Simulation summary

We ran LAK on lithium nickel phosphate (Pnma) (remark: without LO-TO splitting) and found that its ω_max(Γ) is 1134 cm-1. We ran DFT-PBE on Bi12 O20 Ti1 (I23) and found that its length of lattice vector a is 10.356 Å. Measurements on it find a = 10.175 Å.